Formula  Symmetry  Case  expt.  Theory  Remark  Result
YSc3O6  Ia-3  (111) surface  -  r²SCAN  -  semilocal IP 6.43 eV; electron affinity (semilocal DFT) 2.26 eV
AcMg4Ga2  Cmmm  -  -  r²SCAN  -  ρ_calc 4.62 g/cc; energy relative to competing phases 6 meV per atom; E_coh 2.64 eV atom⁻¹; total density of states (TDOS) at E_F 0.41 per eV per atom
CaCu4Sn2  I4/mcm  (100) surface  -  r²SCAN  -  r2SCAN-calculated energy of nondissociative adsorption of CH₄ -0.23 eV
Lu6Co2In  Immm  -  -  r²SCAN  -  B_0 63 GPa
monoclinic S6 Sn5  C2/m  (110) surface plane  -  r²SCAN  -  r2SCAN-calculated energy of nondissociative adsorption of H₂O -0.35 eV
6R-CaGe₂  R-3m  -  -  r²SCAN+rVV10  -  formation enthalpy -0.57 eV atom⁻¹
CaTi2O5  Pmmn  -  -  HSE  -  bulk modulus K at the HSE06 level 75 GPa; HSE06 shear modulus G 47 GPa; E (HSE06) 116 GPa
Fe2VSi  Fm-3m  (110) surface  -  r²SCAN  -  adsorption energy E_ads of O at the r2SCAN level -1.51 eV; adsorption energy E_ads of N at the r2SCAN level -1.30 eV; E_ads(N) − E_ads(O) (r2SCAN) 0.21 eV
monoclinic Ni1 S3 Sb1  C2/m  -  -  r²SCAN+rVV10  -  volume 20.0 A^3/atom
monoclinic Ba1 Ca1 O4  C2/m  -  -  HSE  -  computed bandgap 4.44 eV
TlY3N2  P63/mmc  (10-10) surface  -  r²SCAN  -  r2SCAN-calculated energy of nondissociative adsorption of H₂ -0.12 eV
rhombohedral Cl2 Ni1 O8  R-3  -  -  rev-vdW-DF2  the magnetic order is undecided  magnetization M 0.18 μB/atom
monoclinic Ge1 Pb3 S4  Pm  -  -  r²SCAN  -  B_0 30 GPa
Ca2MnGe2O7  P-421m  -  -  HSE  -  maximum local moment m_max 4.03 μB; magnetisation μ_0M 0.00 T; FM stabilisation energy against the most favourable competing order -3 meV per magnetic atom
hexagonal Al3 La1 Rh2  P6/mmm  -  -  r²SCAN  -  formation enthalpy -0.86 eV atom⁻¹
orthorhombic Cu4 Ge2 Sn2 Tb3  Immm  -  -  r²SCAN  -  ρ_calc 8.85 g/cc; energy relative to competing phases -21 meV per atom; total density of states (TDOS) at E_F 0.20 per eV per atom
CdGa4Sb4S  R3m  -  -  r²SCAN  -  formation enthalpy -0.34 eV atom⁻¹
monoclinic Al2 Cu2 S1 Se3  C2  Cd substitutional on Al (CdAl)  -  the study of a defect in DD-RSH-CAM (with r²SCAN's lattice and size correction)  -  acceptor charge transition level (CTL) of the defect above E_V in DD-RSH-CAM 1.05 eV; DD-RSH-CAM depth of the defect's deepest level from the nearer band edge 1.05 eV
NaZnF3  Pnma  -  volume = 11.72 Å³/atom (293 K, diffraction)  r²SCAN+rVV10  -  volume 11.4 A^3/atom
monoclinic Ca3 Mo1 O6  P2₁/c  -  -  HSEsol  -  formation enthalpy -2.80 eV atom⁻¹
orthorhombic Pt2 Ru3 Ta3  Pmmm  -  -  r²SCAN  -  volume 15.4 A^3/atom
α-AgSbS2  C2/c  (101) surface  -  r²SCAN  -  ionisation energy 5.26 eV
kesterite Cu₂BeSnSe₄  -  -  -  HSE  -  computed smallest direct gap 1.30 eV; ρ_calc 5.45 g/cc; energy relative to competing phases -3 meV per atom
Ca3Fe12Ti16VO48  R3  -  -  r²SCAN+U  -  formation enthalpy -2.73 eV atom⁻¹
tetragonal Si4 Ti5  P4₁2₁2  Be interstitial (Beᵢ)  -  r²SCAN  -  Be binding energy (one added atom) -1.52 eV; effective volume of one added beryllium atom 6.4 Å³; net cell magnetic moment change ΔM for one added Be atom 0.00 μB
hexagonal La12 Ni23 Pd1 Rh36  P-6m2  -  -  r²SCAN  -  formation enthalpy -0.36 eV atom⁻¹
triclinic F5 Rb1 Sb1  P1  (110) surface plane  -  r²SCAN+rVV10  -  surface energy 0.23 J m-2
orthorhombic F1 In1 O1  Pmn2₁  -  -  HSE  -  magnetization M 0.00 μB/atom
orthorhombic In5 La1  Immm  -  -  r²SCAN+rVV10  -  B_0 55 GPa
monoclinic Cu4 O32 Rh3 S8 Y1  C2/m  -  -  HSE  -  volume 14.0 A^3/atom
Y4CoTe  Pnma  -  -  r²SCAN+rVV10  -  ρ_calc 5.79 g/cc; energy relative to competing phases 43 meV per atom; E_coh 4.69 eV atom⁻¹; total density of states (TDOS) at E_F 0.49 per eV per atom
monoclinic C16 Si15 Ta1  Cm  -  -  r²SCAN  -  ρ_calc 3.89 g/cc; energy relative to competing phases 127 meV per atom; E_coh 6.44 eV atom⁻¹